Simulation summary

r2SCAN predicts that Fe₇N₂ (C222₁) has a largest atomic moment of 2.70 μB, a magnetisation of 0.00 T, a size of the spin polarisation at Fermi level of 0.00 % and a lead of parallel spins over the best other order of -5 meV per magnetic atom. G0W0 from r2SCAN predicts that Ta2WMo2O14 (P1) has a calculated band gap by G0W0 of 4.20 eV. r2SCAN+rVV10 predicts that CuAu-ordered copper gallium sulfide has a volume of 18.4 Å³ per atom. As measured, CuGaS2 (I-42d) has a volume of 18.75 Å³/atom (diffraction). the study of adsorption in the RPA (on RPBE's orbitals and structures) predicts that the (001) CaSmPt₂ surface (Amm2) has an energy of CO on one atom less that at its best other site, in the RPA of 0.02 eV. r2SCAN predicts that Sc5Zr2B13 (Pm) has a density of 4.25 g/cm³, an energy above competing phases of 120 meV/atom, a cohesive energy of 6.41 eV/atom and a states at Fermi level of 0.35 per eV per atom. r2SCAN predicts that Ni₂InPb₂Bi₄ (Pmn2₁) has a bulk modulus of 26 GPa. an optimally tuned hybrid (PBE-based, with a spin-orbit correction) predicts that Os₄ZnAl₆Si (P2₁) has a calculated excess of the least direct gap over the band gap, by the optimally tuned hybrid of 0.30 eV. r2SCAN gives the (30-31) surface of LaPd5 (P6/mmm) a surface energy of 1.45 J/m². r2SCAN predicts that the (100) surface of BaSr2GeO5 (I4/mcm) has a surface energy of 1.00 J/m². r2SCAN predicts that the (010) Al₂GeO₅ surface (Pnma) has an ionization potential of 8.22 eV. r2SCAN predicts that scheelite-type ScVO4 (I41/a) has a density of 4.25 g/cm³, an energy above competing phases of 24 meV/atom and a cohesive energy of 6.46 eV/atom. In the lab, ScVO4 (I41/amd) shows a density of 3600 kg/m³. r2SCAN+U gives Sr14Ni7O27 (Immm) a volume of 13.1 Å³ per atom.